First-principles data

CeMoO4Cl (Pc) by PBEsol => volume 15.0 Å³ per atom; vs experiment: volume = 15.71 Å³/atom (297 K, diffraction)
CeIr2 (Fd-3m) by r²SCAN0 => volume 18.4 Å³ per atom
α-LiIO3 by r²SCAN+D4 => volume 13.1 Å³ per atom; vs experiment: volume = 13.44 Å³/atom (diffraction)
GaBr3 (P2_1/c) by MACE-MPA-0 (a learned potential that was trained on PBE), at its own relaxed structure and not DFT's => volume 40.0 Å³ per atom; vs experiment: volume = 32.76 Å³/atom (diffraction)
NbRh3 (Pm-3m) by r²SCAN-L => volume 14.7 Å³ per atom; vs experiment: volume = 14.43 Å³/atom (diffraction)
NaVSi2O6 pyroxene by rVV10 => volume 10.9 Å³ per atom; vs experiment: volume = 10.70 Å³/atom (diffraction)
hexagonal CuS by PBE+D3 => volume 16.5 Å³ per atom; vs experiment: volume = 16.97 Å³/atom (diffraction)
orthorhombic FeSi2 by HSE06+D3 => volume 11.6 Å³ per atom; vs experiment: volume = 12.54 Å³/atom (diffraction)
Na2Zn3(SeO3)4 (C2/c) by PBEsol => volume 14.3 Å³ per atom; vs experiment: volume = 14.16 Å³/atom (293 K, diffraction)
BSb (F-43m) by r²SCANh => volume 17.9 Å³ per atom
Ag8SiS6 (Pna2_1) by optB88-vdW (remark: it relaxed far from the starting structure) => volume 20.1 Å³ per atom; vs experiment: volume = 19.59 Å³/atom (diffraction)
rhombohedral Bi (R-3m) by r2SCAN => volume 36.6 Å³ per atom; vs experiment: volume = 35.07 Å³/atom (78 K, diffraction)
calcite-type CdCO3 by MS2 => volume 11.5 Å³ per atom; vs experiment: volume = 11.39 Å³/atom (diffraction)
CsNO3 (P3_1) by r2SCAN => volume 17.6 Å³ per atom; vs experiment: volume = 17.70 Å³/atom (diffraction)
Li2B4O7 (I4_1cd) by PBE+D3 => volume 9.0 Å³ per atom; vs experiment: volume = 8.89 Å³/atom (diffraction)
Hf2SnC MAX phase (P63/mmc) by HSE06 => volume 17.3 Å³ per atom